Simulation summary

crystal, symmetry, case, functional, remark, result, observed
trigonal La2Pd6Zn, "P-3m1, no. 164", -, SOGGA11, -, density of states within about 0.4 eV of the Fermi level 0.279 states/eV per atom, -
orthorhombic Ti4Fe2As3, "Amm2, no. 38", "(010) slab, 16.6 Å film", PBEsol, -, density of states within about 0.2 eV of the Fermi level 0.855 states/eV per atom; spin polarisation near the Fermi level -22.40 %; largest spin moment on one atom 2.342 μB, -
orthorhombic In3BiTe4, "Pmmn, no. 59", "Pb at the In position (Pb_In) (site 2 of 2), 1 in 12", HSE06, doubtful: it includes the strain energy of another functional's geometry, substitution energy -0.15 eV, -
tetragonal Co2CuAl4, "I4/mmm, no. 139", -, MACE-MPA-0 (machine-learned potential), -, volume 13.5 Å³ per atom, -
trigonal InSb, "P3m1, no. 156", "Sn at the Sb position (Sn_Sb), 1 in 18", r2SCAN+SOC, doubtful: it includes the strain energy of another functional's geometry, substitution energy 0.77 eV, -
HfAuIn, Cmcm, "(001) surface, 6.8 Å film", mBEEF, -, work function 3.82 eV, -
Pt4Pd4Bi, I4/mmm, "(100) surface, 8.5 Å film", MACE-MPA-0 (machine-learned potential), -, surface energy 1.52 J/m², -
HfV3O8, Cm, "neutral V vacancy (site 2 of 3), 36-atom cell", r²SCAN, -, density of states within about 0.4 eV of the Fermi level 0.082 states/eV per atom; spin polarisation near the Fermi level 75.40 %; net spin moment of the cell 4 μB; largest spin moment on one atom 0.853 μB, -
ScCu4Al, F-43m, "neutral Cu-on-Sc antisite, 24-atom cell", optB88-vdW, -, density of states within about 0.4 eV of the Fermi level 0.385 states/eV per atom, -
trigonal HfZrO, "P3m1, no. 156", -, r²SCAN, -, lattice constant a 3.235 Å; lattice constant c 5.192 Å; density 10.08 g/cm³; mean distance to the nearest neighbour 2.310 Å; mean distance from Hf to its 3 nearest neighbours 2.297 Å, -
gamma′-Pt3Al, -, "Si at the Al position (Si_Al), 1 in 8", r2SCAN+SOC, -, density of states within about 0.4 eV of the Fermi level 0.527 states/eV per atom, -
ilmenite-type MgGeO3, "R-3, no. 148", "(10-11) slab, 12.3 Å film", r²SCAN, -, surface energy 1.82 J/m², -
cubic CmAs, "Fm-3m, no. 225", -, optB86b-vdW+SOC, -, "density of states within about 0.2 eV of the Fermi level 0.240 states/eV per atom; largest spin moment on one atom 6.418 μB; largest orbital moment on one atom, in size 0.110 μB", -
Y8Ag2Ga, -, "thin (100)-oriented layer, about 8 Å thick (on the ordered crystal's own axes), with Cu for the outermost Ag", LDA, -, density of states within about 0.2 eV of the Fermi level 1.155 states/eV per atom, -
Ba4SnF10, I4/m, "(100) surface, 9.6 Å film", vdW-DF-cx, -, ionization potential 3.66 eV, -
triclinic CuWO4, P-1, "(110) surface, 6.9 Å film", HSE06, not the ground state, largest spin moment on one atom 0.791 μB, -
trigonal LiCo6Ge6, "P-31m, no. 162", "Ga at the Ge position (Ga_Ge) (site 3 of 3), 1 in 18", r²SCAN, -, substitution energy 0.18 eV, -
CoCuSn4, P4/mmm, "Ni substituting for Cu, 1 in 4", LDA, -, density of states within about 0.4 eV of the Fermi level 0.472 states/eV per atom, -
tetragonal Ba2NiO4, "I4/mmm, no. 139", "(001) slab, 19.3 Å film", HSE06, -, computed band gap 0.00 eV, -
Ba3Hg10In, C2/m, -, r²SCAN, -, lattice constant a 16.11 Å; lattice constant b 10.02 Å; lattice constant c 5.272 Å, -
monoclinic In3Ga5Se4S4, "Pm, no. 6", "2D sheet, 2 layers", r²SCAN, doubtful, ionization potential 5.83 eV, -
tetragonal MnCo2Sn, "P4/mmm, no. 123", -, AM05, doubtful: it includes the strain energy of another functional's geometry, energy of formation -0.04 eV per atom, "MnCo2Sn (Fm-3m): formation enthalpy -62.41 kJ/mol (powder, 298 K, high-temperature direct synthesis calorimetry)"
rhombohedral ordered Hg0.2Zn0.8Te, "R3m, no. 160", "(11-20) slab, 4.4 Å film", PBEsol, -, electron affinity 3.34 eV, -
monoclinic ordered GeS0.5Te0.5, "P2_1/m, no. 11", "(010) slab, 4.0 Å film", LDA, -, ionization potential 4.90 eV, -
monoclinic Fr2Te3, "Cc, no. 9", "Bi at the Te position (Bi_Te) (5-fold site), 1 in 18", PBEsol, -, lattice constant a 8.400 Å; lattice constant b 12.49 Å; lattice constant c 8.443 Å; mean distance from the doped site to its 2 nearest neighbours 2.918 Å; change in volume per atom 0.636 %, -
FeCoAl2, Fm-3m, "(110) surface, 6.0 Å film", PBEsol, -, net moment 0.47 μB per atom, -
trigonal BiCo2F9, "P321, no. 150", "Cl at the F position (Cl_F) (next to 1 Co), 1 in 27", r2SCAN+rVV10, not the ground state, net spin moment of the cell 24 μB; largest spin moment on one atom 3.190 μB, -
rhombohedral Hf2IrAl3, "R-3m, no. 166", "neutral Ir monovacancy (V_Ir), 24-atom cell", r²SCAN, -, mean outward shift of the defect site's first shell of neighbours -0.054 Å; largest shift of a host atom 0.073 Å, -
AuCuSn3, P-1, -, PBEsol, -, bulk modulus 79 GPa, -
cubic Ca8PN4, "F-43m, no. 216", "C at the N position (C_N), 25% C", PBEsol, "doubtful: the average over energy may be far from the value at the Fermi level itself, and can even change the other way", density of states within about 0.4 eV of the Fermi level 0.575 states/eV per atom, -
Mg2AgInTe4, I-42m, "Ga substituting for In, 1 in 4", OFR2, -, computed widest gap near the Fermi level 1.426 eV; computed gap between filled and empty levels 1.426 eV, -
orthorhombic ordered Mg0.5Hg0.5S, "Pmc2_1, no. 26", "(010) slab, 7.0 Å film", TASK, -, computed band gap 2.67 eV, -